First-principles data

Crystal  Space group  Method  Result  expt.
MoCl₂ (molybdenum(II) chloride)  P1̄  r2SCAN+U+rVV10  average volume per atom 25 A^3/atom  MoCl2 (Cmce): volume 24.79 Å³/atom (diffraction)
CaBiO₂Br  P2₁/m  r2SCAN with spin-orbit coupling  spin splitting at the top of the valence band with the r2SCAN meta-GGA 0.000 meV; r2SCAN Rashba coefficient α_R at the valence band maximum 0.00 eV Å; r2SCAN spin splitting at the conduction band minimum 0.000 meV; r²SCAN conduction-band-edge Rashba constant 0.00 eV Å; r2SCAN VBM valley splitting 0.000 meV  -